Computed values

We ran vdW-DF3-opt2 on 413 MAX phase AlTi4N3 and found that its orientation-averaged shear modulus G is 157 GPa, its Young's modulus (isotropic average) is 376 GPa, its Poisson coefficient ν in the isotropic approximation is 0.197, its stiffness matrix element C11 is 420 GPa, its stiffness matrix element C12 is 106 GPa and its stiffness matrix element C13 is 108 GPa. As measured, it has a shear modulus of 127 GPa (polycrystal, less than 1 vol% TiN), a Young's modulus of 310 GPa (polycrystal, less than 1 vol% TiN) and a Poisson's ratio of 0.22. We ran optB88-vdW on Heusler Ni2TiSn and found that its a-axis lattice constant is 6.112 Å. In the lab, it shows a = 6.089 Å (AlCu2Mn type, powder). We ran DFT-PBE on rock-salt LiH (remark: of the electrons alone, at long wavelengths) and found that its refractive index is 2.09 and its birefringence δ is 0.000. Measurements on LiH (Fm-3m) find a refractive index of 1.9 (prism indices at 436-589 nm extrapolated to infinite wavelength). We ran r²SCAN0 on tetragonal CsPb2Br5 [I4/mcm] and found that its a-axis lattice constant is 8.512 Å and its lattice parameter c is 15.558 Å. Experimentally, it has a = 8.493, c = 15.179 Å (layered tetragonal, single crystal, 300 K, single-crystal XRD). When Ru3Sn7 [Im-3m, cubic] is calculated with OFR2, the volume is 20 Å3/atom. In the lab, it shows a volume of 20.46 Å³/atom (293 K, diffraction). We ran r²SCAN+D4 on Tl2Te3 [Cc] and found that its volume is 36 Å3/atom. Measurements on it find a volume of 32.91 Å³/atom (diffraction). When tetragonal BaO2 is calculated with DFT (LDA), the high-frequency dielectric constant ε∞ is 3.72. When MgIn2S4 [Imma] is calculated with DFT-HSE06, the volume is 22 Å3/atom. In experiments on MgIn2S4 (Fd-3m), the volume is 21.80 Å³/atom (diffraction). We ran revPBE+D3 on Li3NiCoMnO6 [C2, monoclinic] and found that its site-resolved spin magnetic moment of Ni is 1.49 μ_B and its site-resolved spin magnetic moment of Mn is 2.42 μ_B. We ran r²SCAN+D4 on α-KYbW2O8 and found that its formation energy per atom is -2.7 eV per atom. When Ca4Al6WO16 [I-43m] is calculated with DFT-HSE06, the volume is 15 Å3/atom. When Ca4Al6WO16 (I-43m) is measured, the volume is 14.85 Å³/atom (diffraction). When K2AgVS4 [Fddd] is calculated with r²SCAN+rVV10, the formation energy per atom is -1.1 eV per atom. When Na2Zn3(SeO3)4 [C2/c, monoclinic] is calculated with revPBE+D3, the volume is 14 Å3/atom. Measurements on it find a volume of 14.16 Å³/atom (293 K, diffraction). When NaBrO3 [P2_13, cubic] is calculated with optB88-vdW, the stiffness matrix element C33 is 64.7 GPa, the stiffness matrix element C44 is 17.4 GPa and the stiffness matrix element C66 is 17.4 GPa. As measured, it has a C44 of 15 GPa (cubic, single crystal, 298 K). We ran RPBE on alpha-FeP4 [P2_1/c, monoclinic] and found that its a-axis lattice constant is 4.651 Å, its unit-cell parameter b is 13.780 Å, its lattice parameter c is 7.069 Å and its lattice angle β is 101.48 deg. When BaSrTi2O6 [Fm-3m, cubic] is calculated with rVV10, the formation energy per atom is -3.4 eV per atom. We ran DFT-HSE06 on BaLa2In2Se7 [Pbam, orthorhombic] and found that its formation energy per atom is -1.6 eV per atom. When theta-Fe4Al13 [C2/m, monoclinic] is calculated with revPBE, the net magnetic moment μ is 0.0 μB/atom. We ran vdW-DF-cx on KIn(TeO3)2 [Pnma, orthorhombic] and found that its formation energy per atom is -1.4 eV per atom. We ran optB86b-vdW on NdFeO3 [Pnma, orthorhombic] and found that its a-axis lattice constant is 5.641 Å, its unit-cell parameter b is 7.742 Å and its lattice parameter c is 5.426 Å. Measurements on it find a = 3.87 Å (perovskite, cubic or pseudocubic cell, on the paper's own axes). When NaCl-type BaSe is calculated with revPBE, the static relative permittivity is 15. Experimentally, it has a static permittivity of 10.7. When BaZnOS [Cmcm, orthorhombic] (on the r2SCAN structure) is calculated with HSE06 with spin-orbit coupling, the calculated minimum direct band gap is 3.69 eV. When BiTaO4 [Pnna] is calculated with r²SCAN+D3, the volume is 14 Å3/atom. In experiments on it, the volume is 13.72 Å³/atom (diffraction). When Th3P4-type La3Te4 is calculated with optB86b-vdW, the formation energy per atom is -1.6 eV per atom.